{"compound": "tetragonal CrMgRh2", "space_group": "#123", "method": "r2SCAN+SOC", "magnetization M [Bohr magnetons per atom]": 0.64}
{"compound": "orthorhombic Mn2Sc2Ta", "space_group": "#65", "method": "HSE", "remark": "doubtful: it relaxed to a cell whose proportions differ from the given one's by over 8%", "magnetization M [Bohr magnetons per atom]": 1.20}
{"compound": "MnSn2TaO8", "space_group": "Imm2", "method": "r²SCAN", "magnetization M [Bohr magnetons per atom]": 0.33}
{"compound": "tetragonal Co4Fe5Ni", "space_group": "#83", "system": "sheared by +4.5% between the [100] and [001] axes", "method": "optPBE-vdW", "magnetization M [Bohr magnetons per atom]": 2.08, "experiment": "unstrained Co4Fe5Ni (alloy, Im-3m): saturation moment per atom 2.126 μB (300 K, VSM saturation at room temperature)"}
{"compound": "tetragonal CMn2RuZn", "space_group": "#123", "system": "with the lattice vectors of Mn2CoZnC", "method": "GGA-PBEsol", "magnetization M [Bohr magnetons per atom]": 0.75}
{"compound": "rhombohedral Ba2Ga2MnO6", "space_group": "#166", "method": "OFR2", "magnetization M [Bohr magnetons per atom]": 0.27}
{"compound": "Y6IrO12", "space_group": "R-3", "system": "+4.5% uniaxial strain along [0001]", "method": "DFT-LDA", "magnetization M [Bohr magnetons per atom]": 0.16}
{"compound": "orthorhombic FeAl (iron monoaluminide)", "space_group": "#62", "method": "PBEsol+SOC", "magnetization M [Bohr magnetons per atom]": 0.91}
{"compound": "Cd2CuC10N4O8H14Cl4", "space_group": "P-1", "method": "r2SCAN+rVV10", "magnetization M [Bohr magnetons per atom]": 0.02}
{"compound": "trigonal CoV2", "space_group": "#164", "method": "r²SCAN", "remark": "doubtful", "magnetization M [Bohr magnetons per atom]": 0.38}
{"compound": "Na2MnF6", "space_group": "P-31m", "system": "spins alternating (0001) planes", "method": "GGA-PBEsol", "magnetization M [Bohr magnetons per atom]": 0.00}
{"compound": "cubic Co2O3 (cobaltic oxide)", "space_group": "#206", "system": "with the lattice vectors of Mn2O3", "method": "HSE", "magnetization M [Bohr magnetons per atom]": 0.60}
{"compound": "trigonal FeMn2Ni2Pd", "space_group": "#156", "method": "r²SCAN", "magnetization M [Bohr magnetons per atom]": 2.06}
{"compound": "CoPtNi6", "space_group": "P-6m2", "method": "HISS", "magnetization M [Bohr magnetons per atom]": 0.97}
{"compound": "Fe4CoAl2", "space_group": "R-3m", "method": "r²SCAN", "magnetization M [Bohr magnetons per atom]": 1.42}
{"compound": "monoclinic Co6FeHf2", "space_group": "#12", "system": "+3% (010) biaxial strain", "method": "PBEsol+SOC", "magnetization M [Bohr magnetons per atom]": 0.89}
{"compound": "monoclinic O4TaTi", "space_group": "#12", "method": "HSE", "magnetization M [Bohr magnetons per atom]": 0.17}
{"compound": "hexagonal Co5Ru", "space_group": "#189", "method": "r²SCAN", "magnetization M [Bohr magnetons per atom]": 1.69}
{"compound": "hexagonal CoPd6Ta", "space_group": "#187", "method": "GGA-PBEsol", "magnetization M [Bohr magnetons per atom]": 0.31}
{"compound": "trigonal Ba3Fe2MgO9", "space_group": "#164", "method": "DFT-LDA", "magnetization M [Bohr magnetons per atom]": 0.00}
{"compound": "YFeZn5", "space_group": "P4/mmm", "method": "HSE", "remark": "not the ground state", "magnetization M [Bohr magnetons per atom]": 0.00}
{"compound": "tetragonal MgMnSi", "space_group": "#129", "system": "+1.2% axial strain in the [001] direction", "method": "rVV10", "magnetization M [Bohr magnetons per atom]": 0.58}
{"compound": "cubic NpH2 (neptunium dihydride)", "space_group": "#225", "system": "(001) biaxial strain, ε∥ = +2.4%, ε⊥ = 0", "method": "TASK", "remark": "not the ground state", "magnetization M [Bohr magnetons per atom]": 1.50}
{"compound": "tetragonal CoCuRbTe2", "space_group": "#119", "method": "TPSS", "magnetization M [Bohr magnetons per atom]": 0.51}
{"compound": "monoclinic O8SnV3", "space_group": "#3", "system": "+0.75% (100) biaxial strain", "method": "r²SCAN", "magnetization M [Bohr magnetons per atom]": 0.25}
{"compound": "Hf2CrNi", "space_group": "P4/mmm", "system": "on the lattice of Hf2CrPt", "method": "r²SCAN", "remark": "doubtful", "magnetization M [Bohr magnetons per atom]": 0.30}
{"compound": "MnBBiO", "space_group": "Pmc21", "method": "TM", "magnetization M [Bohr magnetons per atom]": 0.00}
{"compound": "Fe3Pd4", "space_group": "C2/m", "method": "GGA-PBEsol", "magnetization M [Bohr magnetons per atom]": 1.42}
{"compound": "orthorhombic Al2CoO8S", "space_group": "#65", "system": "-0.8% (001) biaxial strain", "method": "r²SCAN", "magnetization M [Bohr magnetons per atom]": 0.08}
{"compound": "trigonal BaFeO8S2", "space_group": "#164", "system": "+1.5% [0001] uniaxial strain, lateral dimensions fixed", "method": "r²SCAN", "magnetization M [Bohr magnetons per atom]": 0.33}
{"compound": "trigonal ClEu2H3", "space_group": "#164", "system": "+0.8% (0001) biaxial strain", "method": "r²SCAN", "magnetization M [Bohr magnetons per atom]": 2.33}
{"compound": "orthorhombic Cl3CoLi", "space_group": "#36", "system": "magnetic ordering: ferromagnetic", "method": "HSE06+D3(BJ)", "magnetization M [Bohr magnetons per atom]": 0.60}